Calculated properties

LuPd(110) deposited on Ba2HfS4(001) by r2SCAN+rVV10 → d_min (film–substrate) 2.55 angstrom, potential step due to the interface dipole 1.13 eV
Cs2PbCl6(111) deposited on CeO2(111) by r2SCAN+rVV10 → work of separation 0.373 J/m^2, d_min (film–substrate) 3.24 angstrom, potential step due to the interface dipole -0.650 eV
Hf2Ge(211) deposited on Cu(110), fit 4 by r2SCAN+rVV10 → work of separation 3.29 J/m^2, d_min (film–substrate) 2.27 angstrom, interfacial contact potential -0.285 eV
LaTe(100) on PbBrF(001) by r2SCAN+rVV10 with HSE06 band edges (remark: this method failed a lab check: a barrier's change between two metals on one substrate) → n-type barrier height -0.424 eV, p-type barrier height 3.68 eV
stack with a mixed oxide of tin (75%) and tantalum (25%) between amorphous SiO2 and amorphous HfO2 by r²SCAN (remark: a learned potential made the glass) → threshold-voltage change (ΔV_TH) -0.065 V, increase in total thickness (Δd) 2.90 angstrom, energy difference ΔE per cation relative to the parent oxide crystal 0.654 eV
Pm-3m ScPt(110) on Pm-3m RbCaF3(100) by r2SCAN+rVV10 with HSE06 band edges (remark: this method failed a lab check: a barrier's change between two metals on one substrate) → n-type barrier height 1.53 eV, p-type barrier height 7.19 eV
Ga2AsP(100) [zincblende (110)] deposited on Sr2B2O5(100), fit 3 by r2SCAN+rVV10 → work of separation 0.705 J/m^2, d_min (film–substrate) 1.87 angstrom, potential step due to the interface dipole 1.41 eV
hexagonal GaN(11-20) deposited on trigonal Si3N4(10-10) by r2SCAN+rVV10 → work of separation 2.15 J/m^2, d_min (film–substrate) 1.72 angstrom, potential step due to the interface dipole -2.27 eV
GdAlO3(001) deposited on SiC(110) (F-43m) by r2SCAN+rVV10 → work of separation 3.63 J/m^2, d_min (film–substrate) 1.66 angstrom, potential step due to the interface dipole -2.23 eV
I4/mmm Sr2ZnN2(001) on Fd-3m Ge(100) by r2SCAN+rVV10 → d_min (film–substrate) 1.99 angstrom, potential step due to the interface dipole -3.85 eV
Fm-3m CsH(110) on Fm-3m CaF2(110), fit 2 by r2SCAN+rVV10 → work of separation 0.427 J/m^2, d_min (film–substrate) 2.23 angstrom, potential step due to the interface dipole 0.0861 eV
LaSe(100) deposited on BeSiN2(010) by r2SCAN+rVV10 → d_min (film–substrate) 2.41 angstrom, potential step due to the interface dipole -2.06 eV
YNiSi (Pnma, orthorhombic) by r2SCAN+rVV10 → work of adhesion to the MgO(001) surface from r2SCAN with the rVV10 van der Waals correction 0.71 J/m^2, excess energy per unit area of the interface with MgO(001) (r²SCAN with rVV10 nonlocal correlation) 1.90 J/m^2, wetting ratio with the (001) surface of MgO calculated using r2SCAN with rVV10 nonlocal correlation 0.26
InSiTe3(0001)/HfS2(0001) junction by r2SCAN+rVV10 with HSE06 band edges → hole barrier from the film into the substrate 1.14 eV, electron barrier from the substrate into the film 0.170 eV
a-Y0.6Al0.4O1.5 on GaN by r2SCAN with hybrid band edges (remark: a learned potential made the glass) → hole injection barrier 1.19 eV
1L-BiITe/1L-BiOI by r2SCAN+rVV10 with HSE06 band edges (remark: this method failed a lab check: barrier for holes) → hole barrier from the bottom layer into the top layer -1.02 eV
Sn(100) deposited on Zr3N4(100) by r2SCAN+rVV10 (remark: this method failed a lab check: work of separation) → work of separation 1.13 J/m^2
RbSmO2(0001) deposited on BaB2Se6(001) by r2SCAN+rVV10 → work of separation 0.225 J/m^2, d_min (film–substrate) 3.57 angstrom, potential step due to the interface dipole -2.08 eV
La8Ge5Te (I-4, tetragonal) by r²SCAN (remark: the crystal is unstable) → −ΔE for reaction with Mg(s) 0.60 eV per Mg atom
Cu(100) on MnF2(100) by r2SCAN+rVV10 with HSE06 band edges (remark: this method failed a lab check: a barrier's change between two metals on one substrate) → n-type barrier height 2.80 eV, p-type barrier height 2.02 eV
TiSi2(010) (Cmcm) deposited on Ca4Bi2O(001) by r2SCAN+rVV10 (remark: this method failed a lab check: work of separation) → work of separation 1.06 J/m^2
Cmcm Al2TiO5(010) on Fd-3m Ge(110) by r2SCAN+rVV10 → work of separation 0.717 J/m^2, d_min (film–substrate) 1.92 angstrom, potential step due to the interface dipole 0.797 eV
Pm-3m NiAl(110) on F-43m ZnS(110) by r2SCAN+rVV10 with HSE06 band edges (remark: this method failed a lab check: a barrier's change between two metals on one substrate) → n-type barrier height 1.21 eV, p-type barrier height 2.19 eV
Zn2PN3 (Cmc21, orthorhombic) by HSE → theoretical energy band gap 4.23 eV; vs experiment: band gap = 4.2 eV (powder, N K-edge X-ray emission and absorption spectroscopy)